Computed values

Q: What does r2SCANh give for Ba15Zr12Ti4SnO48 [R3m]?
A: The magnetization M is 0.00 μB per atom.

Task: estimate the DFT-r2SCAN result for the (210) surface of TiNbAs [Pnma].
Answer: work function Φ 4.05 eV

Task: estimate the r2SCAN, for its lowest face result for corundum-type Mg4Ta2O9 [P-3c1].
Answer: specific surface energy 1.23 J/m2 and ionization potential of the surface 5.66 eV

Q: What does RPBE give for the (001) surface of HfPdAu2 [Pmmn]?
A: The RPBE ΔE_ads(*O) is -0.40 eV, the RPBE-calculated adsorption energy E_ads for OH is -0.91 eV and the RPBE-calculated ΔE_ads(O) − ΔE_ads(OH) is 0.51 eV.

Q: What does DFT-HSE06 give for Cu3TaSe2S2 [Cmm2]?
A: The computed band-gap energy is 2.60 eV.

Task: estimate the HSE06+D3 result for Ga7AlAs8 [F-43m].
Answer: computed band gap with SOC 1.60 eV, ρ 5.24 g/cm3 and ΔE vs. competing phases 3 meV atom⁻¹

Task: estimate the the study of doping limits (r2SCAN+rVV10, against HSE06's band edges) result for In4SnTe7 [Pmn2_1].
Answer: n-type Fermi-level limit below E_C 0.493 eV and p-type dopability limit above the valence band edge 0.28 eV

Q: What does DFT-r2SCAN give for an isolated Si solute atom in ZrTi4N [C2/c]?
A: The Si solution energy E_sol is -1.32 eV, the solution enthalpy ΔH_sol of Si at the solid solubility limit is 1.15 eV and the change in crystal volume on incorporating a single silicon impurity is -11.0 Å3.

Task: estimate the DFT-r2SCAN result for AgCd2GaO4 [I-42m].
Answer: shear modulus G 17 GPa and modulus of elasticity 49 GPa

Q: What does r2SCAN+rVV10 give for Ag8In7WTe8Se8 [C2]?
A: The bulk modulus B_0 is 47 GPa.

Q: What does DFT-r2SCAN give for CaPdSb [Pnma]?
A: The shear modulus G is 35 GPa and the modulus of elasticity is 91 GPa.

Q: What does DFT-r2SCAN give for Ba4AuSi3 [Pmm2]?
A: The ρ is 5.29 g/cm3, the ΔE vs. competing phases is 67 meV atom⁻¹, the cohesive energy E_c is 3.72 eV atom⁻¹ and the density of states at the Fermi level is 0.47 per eV per atom.

Task: estimate the r2SCAN+U+rVV10 result for Mg4NiO4(OH)2 [P-3].
Answer: ρ 3.75 g/cm3 and ΔE vs. competing phases 24 meV atom⁻¹

Q: What does DFT-r2SCAN give for Pd2MnIn [Fm-3m] (remark: the magnetic order is undecided)?
A: The maximum atomic magnetic moment μ_max is 4.22 μ_B, the magnetization is 0.80 T, the absolute value of the spin polarization at E_F is 18 % and the ferromagnetic stabilization energy relative to the lowest competing magnetic order is 1 meV per magnetic atom.
In the lab, it shows an ordered moment of 4.3 μB (powder, for Mn, neutron diffraction).

Q: What does r2SCAN+rVV10 give for La2Zn5Sn [Cmcm]?
A: The computed band-gap energy is 0.00 eV.

Task: estimate the DFT-r2SCAN result for the (111) surface of MgZr3N [Pm-3m].
Answer: surface energy γ 1.90 J/m2